According to HSE, YLaSiO5 (space group Pc) has a theoretical widest gap near the Fermi level of 6.421 eV and a theoretical gap between filled and empty levels of 6.421 eV.

At the SCAN+rVV10 level, a neutral Sn vacancy (4-fold site) in Sr2Rh4Sn3Sb (space group P-4m2) (30-atom cell, from the pure elements) (remark: doubtful: it includes the strain energy of another functional's geometry) shows a defect formation energy of 2.1 eV.

At the r2SCAN+D3(BJ)-ATM level, strontium peroxide (1 0 0) (space group Immm) (14.7 Å thick) shows a surface energy of 1.0 J/m².

According to HSE06+D3(BJ), a neutral Sb-on-Bi antisite defect (site 1 of 3) in Bi3SbSe3Te3 (space group Cm) (30-atom supercell) has a theoretical widest gap near the Fermi level of 0.704 eV and a theoretical gap between filled and empty levels of 0.704 eV.

At the r²SCAN level, ZnV2N (11-20) (space group R-3m) (4.3 Å thick) shows a mean distance to the nearest neighbour of 2.071 Å, a distance between the film's outermost nuclei of 2.929 Å and a shortest distance between two atoms of 1.862 Å.

According to HSE, RbLi2AcBi2 (space group P-3m1) has a lattice constant a of 4.914 Å, a lattice constant c of 9.624 Å, a density of 6.143 g/cm³, a mean distance to the nearest neighbour of 3.114 Å and a shortest distance between two atoms of 2.847 Å.

According to r²SCAN, Au5Cu3Sc2Ca6 (space group I4mm) has a theoretical band gap of 0.0 eV.

At the HSE level, the (010) surface of Fe6PdNi5 (space group Cmmm) (10.6 Å film) (remark: doubtful: it includes the strain energy of another functional's geometry) shows a surface energy of 2.0 J/m².

At the HSE06+D3 level, a two-dimensional (2D) nanosheet of ordered PtS1.5Se0.5 (space group P21/m) (thickness 1 layer) shows a theoretical smallest direct gap of 2.457 eV.

At the HSE12 level, Pd7YSi2 (1 0 0) (space group I4/mmm) (8.0 Å thick) shows a density of states within about 0.2 eV of the Fermi level of 0.312 states/eV per atom.

According to r²SCAN, a neutral Po monovacancy in CdBaOPo (space group P63mc) (32-atom supercell) has a theoretical widest gap near the Fermi level of 0.516 eV and a theoretical gap between filled and empty levels of 0.516 eV.

According to r²SCAN, Ga2PtY2 (space group C2/m) has a volume of 21 Å³ per atom.

According to r2SCAN+rVV10, Ni7Ti6 (space group R-3m) has an energy of formation of -0.4 eV per atom.

According to MACE-MPA-0 (machine-learned potential), RhSc2GeSi (space group C2/m) has a volume of 18 Å³ per atom.

According to GGA-PBEsol, the (10-11) surface of Hf5N4 (space group R-3m) (5.5 Å film) has a theoretical band gap of 0.0 eV.

According to LDA, Sn substituting for Ru in Ba3ZrRu2O9 (space group P63/mmc) (1 in 4) has a density of states within about 0.4 eV of the Fermi level of 0.444 states/eV per atom.

According to r²SCAN, PtNiCo12Rh2 (space group I4/mmm) has a density of states within about 0.4 eV of the Fermi level of 0.846 states/eV per atom, a spin polarisation near the Fermi level of -67.44 % and a largest spin moment on one atom of 2.016 μB.

As measured, CdCa2Sb2 (Pnma) has a volume of 29.25 Å³/atom (120 K, diffraction). According to SevenNet-l3i5+D3(BJ) (machine-learned potential), CdCa2Sb2 (space group Pnma) has a volume of 28 Å³ per atom.

At the r2SCAN+D3(BJ)-ATM level, an Ag atom occupying a Zn lattice site in orthorhombic zinc germanium nitride (1-in-8 replacement) shows a net spin moment of the cell of 1 μB and a largest spin moment on one atom of 0.257 μB.

Experimentally, undoped HgTe (F-43m) has a band gap of 0 eV (a semimetal, at an unstated temperature). At the HISS level, a Mn atom occupying a Hg lattice site in cinnabar mercury telluride (1-in-12 replacement) shows a theoretical widest gap near the Fermi level of 1.489 eV, a theoretical gap between filled and empty levels of 1.489 eV, a net spin moment of the cell of 5 μB and a largest spin moment on one atom of 4.693 μB.

According to BEEF-vdW, a neutral O interstitial defect in C15 ytterbium dialuminide (24-atom simulation cell, Yb-rich chemical potentials) has a defect formation energy of -4.0 eV.

According to r²SCAN, VO2 (space group P-1) has a density of states within about 0.4 eV of the Fermi level of 0.263 states/eV per atom, a spin polarisation near the Fermi level of 99.74 % and a largest spin moment on one atom of 1.462 μB.

At the LDA level, the (100) surface of ZrRhCuSi2 (space group I-4m2) (7.5 Å film) (remark: doubtful: it includes the strain energy of another functional's geometry) shows a surface energy of 2.4 J/m².

According to r2SCAN+D3(BJ), a two-dimensional (2D) nanosheet of Mo3Nb2Se10 (space group Cm) (2-layer stack) has a work function of 5.5 eV.